HgZn2STe2 [P3m1, No. 156] by GGA-PBEsol (remark: without LO-TO splitting) → highest Γ-point phonon frequency 265 cm^-1
Zn3SSe2 [Imm2, No. 44] by GGA-PBE (remark: without LO-TO splitting) → highest Γ-point phonon frequency 289 cm^-1
WO3 [Pm-3m, No. 221], (110)-plane biaxial strain: -0.8% by PET-OMat-S (machine-learned potential) (remark: without LO-TO splitting) → highest Γ-point phonon frequency 746 cm^-1
CrIn2O6 [P-31m, No. 162], uniaxially strained by -1.5% along [0001] by MACE-MPA-0+D3(BJ) (machine-learned potential) (remark: without LO-TO splitting) → highest Γ-point phonon frequency 579 cm^-1
LuPb2AsS6 [P4/mmm] by SevenNet-0 (machine-learned potential) (remark: without LO-TO splitting) → highest Γ-point phonon frequency 389 cm^-1
ZnHgSe2 [P63mc, No. 186] by PET-OMat-S (machine-learned potential) (remark: without LO-TO splitting) → highest Γ-point phonon frequency 213 cm^-1
CdGeN2 [P3m1, No. 156] by SevenNet-l3i5 (machine-learned potential) (remark: without LO-TO splitting) → highest Γ-point phonon frequency 755 cm^-1
GeZrCSn [P3m1, No. 156] by PET-OMat-S (machine-learned potential) (remark: without LO-TO splitting) → highest Γ-point phonon frequency 601 cm^-1
ReW3 [P2/m, No. 10] by PET-MAD-S 1.6 (machine-learned potential) (remark: without LO-TO splitting) → highest Γ-point phonon frequency 194 cm^-1
CdMgS2 [R-3m, No. 166], (0001)-plane biaxial strain: -0.75% by GGA-PBE (remark: without LO-TO splitting) → highest Γ-point phonon frequency 276 cm^-1
Ge2SSe [R-3m, No. 166] by GGA-PBEsol (remark: without LO-TO splitting) → highest Γ-point phonon frequency 198 cm^-1
PbB2GeO6 [R-3, No. 148] by GGA-PBEsol (remark: without LO-TO splitting) → highest Γ-point phonon frequency 1221 cm^-1
Mo2Se3Te [P3m1, No. 156], uniaxially strained by -1.5% along [11-20] by PBE+D3(BJ) (remark: without LO-TO splitting) → highest Γ-point phonon frequency 344 cm^-1
NaCl-type BiSc by GGA-PBEsol (remark: without LO-TO splitting) → highest Γ-point phonon frequency 196 cm^-1
Rb2Ca2AsSb [P4mm], +0.5% biaxial strain in the (001) plane by MACE-MPA-0 (machine-learned potential) (remark: without LO-TO splitting) → highest Γ-point phonon frequency 187 cm^-1
SiSn [Fmmm] by PET-MAD-S 1.6 (machine-learned potential) (remark: without LO-TO splitting) → highest Γ-point phonon frequency 438 cm^-1
NbKS2 [P63/mmc, No. 194] by GGA-PBEsol (remark: without LO-TO splitting) → highest Γ-point phonon frequency 414 cm^-1
ZrGeN2 [P4/mmm, No. 123] by GGA-PBE (remark: without LO-TO splitting) → highest Γ-point phonon frequency 419 cm^-1
2H-AlP, at 8 GPa by GGA-PBEsol (remark: without LO-TO splitting) → highest Γ-point phonon frequency 475 cm^-1
AlScO3 [I4/mcm, No. 140] by MACE-MPA-0 (machine-learned potential) (remark: without LO-TO splitting) → highest Γ-point phonon frequency 888 cm^-1
zinc-blende InAs [F-43m], -1.5% uniaxial strain along [111] by GGA-PBEsol (remark: without LO-TO splitting) → highest Γ-point phonon frequency 213 cm^-1 [expt.: unstrained InAs (F-43m): highest zone-centre phonon 215 cm⁻¹ (polycrystal, far-infrared reflectivity)]
Mo2W2S5Se3 [P3m1, No. 156], (0001) biaxial strain, ε_∥ = +3.6%, ε_⊥ = 0 by rVV10 (remark: without LO-TO splitting) → highest Γ-point phonon frequency 399 cm^-1
Pd3Au [Pm-3m], on the lattice of Cu3Au by LDA (remark: without LO-TO splitting) → highest Γ-point phonon frequency 330 cm^-1
Si2GeSn [P-4m2], -1% uniaxial strain along [001] by GGA-PBEsol (remark: without LO-TO splitting) → highest Γ-point phonon frequency 377 cm^-1
BN [P63/mmc], +2% biaxial strain in the (0001) plane by GFN1-xTB (tight binding) (remark: without LO-TO splitting) → highest Γ-point phonon frequency 1140 cm^-1 [expt.: unstrained BN (hexagonal, AA' stacking, P63/mmc): highest zone-centre phonon 1367 cm⁻¹ (infrared spectroscopy)]
ZnMgGe2O6 [R3, No. 146] by MACE-MPA-0 (machine-learned potential) (remark: without LO-TO splitting) → highest Γ-point phonon frequency 651 cm^-1
zinc-blende HgSe [F-43m], -0.75% biaxial strain in the (001) plane by LDA (remark: without LO-TO splitting) → highest Γ-point phonon frequency 136 cm^-1 [expt.: unstrained HgSe (F-43m): highest zone-centre phonon 132 cm⁻¹ (far-infrared reflectivity)]
NiCoRu2Si8 [R3m, No. 160] by MACE-MPA-0 (machine-learned potential) (remark: without LO-TO splitting) → highest Γ-point phonon frequency 359 cm^-1
PtPb3S8 [R-3m, No. 166] by GGA-PBE (remark: without LO-TO splitting) → highest Γ-point phonon frequency 322 cm^-1
BiSnSbTe4, sheet by GGA-PBE (remark: without LO-TO splitting) → highest Γ-point phonon frequency 158 cm^-1
AsB3O6 [C2, No. 5] by GGA-PBEsol (remark: without LO-TO splitting) → highest Γ-point phonon frequency 1468 cm^-1
InScAl2N4 [P-42m], on the lattice of InGaAl2N4 by GGA-PBE (remark: without LO-TO splitting) → highest Γ-point phonon frequency 686 cm^-1